Benchmark for Sb2S3 (Pnma)

Direct gap
- calculated, PBE+D3: 1.23 eV
- calculated, optB86b-vdW: 1.20 eV
- calculated, r²SCAN+D4: 1.34 eV
- calculated, r²SCAN+rVV10: 1.31 eV
- calculated, BLYP+D3(BJ): 1.29 eV
- calculated, HSE06: 1.73 eV
- calculated, LAK: 1.53 eV
- calculated, r2SCAN: 1.34 eV
- calculated, HSE06+D3: 1.68 eV
- calculated, LDA: 1.08 eV
- calculated, PBE+D3(BJ): 1.20 eV
- calculated, r²SCAN+D3(BJ): 1.35 eV
- calculated, PBE0: 2.47 eV
- calculated, PBE: 1.22 eV
- lab: 1.72 eV (smallest direct gap, single crystal, direct, optical absorption)

Band gap
- calculated, GLLB-SC: 2.04 eV
- calculated, LAK: 1.53 eV
- calculated, r²SCAN+D4: 1.35 eV
- calculated, PBE: 1.22 eV
- calculated, r2SCAN: 1.35 eV
- calculated, PBE0: 2.45 eV
- calculated, HSE06: 1.72 eV
- calculated, r²SCAN+rVV10: 1.31 eV
- calculated, HSE06@PBE: 1.71 eV
- calculated, optB86b-vdW: 1.19 eV
- calculated, r²SCAN+D3(BJ): 1.35 eV
- calculated, LDA: 1.08 eV
- calculated, BLYP+D3(BJ): 1.29 eV
- calculated, PBE+D3(BJ): 1.20 eV
- lab: 1.68 eV
- lab: 1.7 eV (orthorhombic stibnite, single crystal, optical absorption)
- lab: 1.73 eV (orthorhombic layered stibnite, single crystal, UV-visible absorption)

Density
- calculated, PBE+D3(BJ): 4.819 g/cm³
- calculated, HSE06+D3: 4.91 g/cm³
- lab: 4610 kg/m³, or 4.61 g/cm³

Volume
- calculated, HSE06+D3: 22.98 Å³/atom
- calculated, CHGNet 0.3.0+D3(BJ) (machine-learned potential): 21.69 Å³/atom
- calculated, PET-MAD-S 1.6+D3(BJ) (machine-learned potential): 24.51 Å³/atom
- calculated, MACE-MPA-0+D3(BJ) (machine-learned potential): 23.98 Å³/atom
- calculated, SevenNet-0+D3(BJ) (machine-learned potential): 22.74 Å³/atom
- calculated, PBE+D3(BJ): 23.4 Å³/atom
- calculated, PBE+D3: 24.81 Å³/atom
- calculated, LDA: 22.98 Å³/atom
- calculated, PET-OMAD-S+D3(BJ) (machine-learned potential): 21.76 Å³/atom
- calculated, r²SCAN+D3(BJ): 24.6 Å³/atom
- calculated, SevenNet-l3i5+D3(BJ) (machine-learned potential): 23.38 Å³/atom
- lab: 24.16 Å³/atom (diffraction)
- lab: 24.37 Å³/atom (diffraction)
- lab: 24.33 Å³/atom (225 K, diffraction)
- lab: 24.30 Å³/atom (diffraction)

Formation energy
- calculated, PET-MAD-S 1.6+D3(BJ) (machine-learned potential): -0.388 eV/atom
- calculated, HSE06+D3: -0.304 eV/atom
- calculated, PET-OMAD-S+D3(BJ) (machine-learned potential): -0.423 eV/atom
- calculated, SevenNet-0+D3(BJ) (machine-learned potential): -0.397 eV/atom
- calculated, SevenNet-l3i5+D3(BJ) (machine-learned potential): -0.392 eV/atom
- calculated, PBE+D3(BJ): -0.385 eV/atom
- calculated, MACE-MPA-0+D3(BJ) (machine-learned potential): -0.389 eV/atom
- calculated, PBE+D3: -0.314 eV/atom
- calculated, LDA: -0.338 eV/atom
- lab: -34.656 kcal/mol, or -0.30057 eV/atom (formation enthalpy, antimonite, 298 K)
- lab: -141.8 kJ/mol, or -0.2939 eV/atom (formation enthalpy, 298 K)

Lattice thermal conductivity at 300 K
- calculated, Boltzmann equation in r²SCAN+rVV10: 1.37 W/(m K)
- lab: 1.3 W/(m K) (thermal conductivity, 300 K)

Electronic dielectric constant
- calculated, r²SCAN with independent particles and HSE06's gap: 12.74
- lab: 7.2 (orthorhombic, in the basal plane)
- lab: 9.5 (along c, 320 K, infrared reflectance)